## cubic Na3Sb (Fm-3m)
DFT (LDA) results
elastic modulus C44: 29.05 GPa
isotropic Poisson ratio (VRH): 0.285

## aluminum, +1.5% biaxial strain parallel to (001), zero out-of-plane strain
PBE+D4 results
average DOS within approximately ±0.2 eV of the Fermi level: 0.386 states/eV per atom
average Fermi velocity: 14.90 10⁵ m/s
direction-averaged ω_p: 12.45 eV
unscreened plasma energy in the basal plane: 12.53 eV
c-axis Drude plasma frequency: 12.30 eV
direction-averaged resistivity scaling figure of merit (ρ_0λ): 5.022 10⁻¹⁶ Ω m²
observed: unstrained Al (Fm-3m): plasma energy = 15.2 eV (from fit of measured dielectric function to free-electron model, optical), plasma energy = 14.76 eV (Drude fit to measurements, epsilon infinity taken as 1), plasma energy = 14.76 eV (Drude parameter), product of resistivity and mean free path = 7.6 10⁻¹⁶ Ω m² (single crystal, by Fuchs' model, residual resistivity against thickness)

## calcium chloride (Fm-3m)
PET-OMat-S (machine-learned potential) results
atomic volume: 26 Å³/atom
observed: CaCl2 (Pnnm): volume = 28.09 Å³/atom (diffraction)

## Sc3AlN4 (I4/mmm)
PET-OMAD-S (machine-learned potential) results
remark: without LO-TO splitting
maximum zone-center phonon frequency (no LO-TO splitting): 613 cm^-1

## D019 Ti3Sn (P63/mmc)
DFT (r2SCAN) results
average DOS within approximately ±0.2 eV of the Fermi level: 0.971 states/eV per atom

## TaVSi (P3m1)
DFT-PBEsol results
formation energy: 0.0 eV/atom

## In3P2As (I-4m2)
DFT-PBEsol results
unit-cell parameter a: 4.209 angstrom
c-axis length: 17.81 angstrom
mass per unit volume: 5.066 g/cm³
average nearest-neighbour interatomic distance: 2.566 angstrom

## In2AlP2As (I-4m2), lattice parameters set to In2GaP2As values
PBE+D3 results
calculated VBM–CBM gap: 0.7 eV

## SrAg2Si2 (I4/mmm)
LAK results
average DOS within approximately ±0.2 eV of the Fermi level: 0.292 states/eV per atom

## AlGaF6 (R-3)
PET-OMAD-S (machine-learned potential) results
speed of sound (shear waves, polycrystal): 3.646 km/s
elastic-constant Debye temperature T_D: 522.9 K

## cubic barium chloride
rSCAN results
calculated minimum direct band gap: 6.066 eV

## rhombohedral double perovskite Ba2LaIrO6, lattice parameters set to Ba2LaTaO6 values
DFT-PBEsol results
remark: doubtful
spin polarisation in the vicinity of the Fermi level: -79.10 %
largest local spin magnetic moment μ_spin: 1.128 μB

## zinc-blende AlP (F-43m)
PET-MAD-S 1.6 (machine-learned potential) results
atomic volume: 21 Å³/atom

## BaHgO2 (R-3m)
DFT (LDA) results
atomic volume: 22 Å³/atom
observed: BaHgO2 (P6322): volume = 20.59 Å³/atom (diffraction)

## MgZnSe2 (R-3m)
MACE-MPA-0 (machine-learned potential) results
atomic volume: 20 Å³/atom

## germanium dioxide (Fm-3m)
DFT-PBEsol results
mass per unit volume: 6.379 g/cm³
average nearest-neighbour interatomic distance: 2.068 angstrom
unit-cell parameter a: 4.776 angstrom
minimum Ge–neighbor distance d_min: 2.068 angstrom
observed: GeO2 (amorphous, vitreous): density = 3.637 g/cm³ (298 K)

## ZrTi2N3 (P-3m1)
DFT (r2SCAN) results
electron-phonon resistivity at 300 K: 20 μΩ-cm

## L11 NiCu
DFT (LDA) results
average Fermi velocity: 3.646 10⁵ m/s
largest local spin magnetic moment μ_spin: 0.000 μB
direction-averaged ω_p: 5.579 eV
unscreened plasma energy in the basal plane: 5.939 eV
c-axis Drude plasma frequency: 4.778 eV
direction-averaged resistivity scaling figure of merit (ρ_0λ): 6.948 10⁻¹⁶ Ω m²

## alpha-tantalum hemicarbide (P-3m1), uniaxially strained by +1% along [0001]
DFT-PBE results
average DOS within approximately ±0.2 eV of the Fermi level: 0.237 states/eV per atom
strain energy E_s: 1.938 meV atom⁻¹
applied uniaxial stress (σ > 0 for tension): 4.232 GPa

## rocksalt tantalum carbide (Fm-3m)
DFT-PBE results
average DOS within approximately ±0.4 eV of the Fermi level: 0.305 states/eV per atom

## BNO4 (I-4)
DFT-PBEsol results
VRH shear modulus G: 98.44 GPa
Young's modulus (Voigt–Reuss–Hill average): 232.6 GPa
elastic modulus C11: 247.4 GPa
elastic modulus C12: -9.08 GPa
elastic modulus C13: 103.7 GPa

## InB2N2P (P3m1)
DFT-PBEsol results
calculated VBM–CBM gap: 0.3 eV

## fcc calcium
optB88-vdW results
average DOS within approximately ±0.2 eV of the Fermi level: 1.231 states/eV per atom
average Fermi velocity: 3.334 10⁵ m/s
direction-averaged ω_p: 3.842 eV
direction-averaged resistivity scaling figure of merit (ρ_0λ): 12.14 10⁻¹⁶ Ω m²

## AuBaAs (P-6m2)
SevenNet-0 (machine-learned potential) results
lowest optical phonon frequency at Γ (imaginary shown as negative): 54.72 cm^-1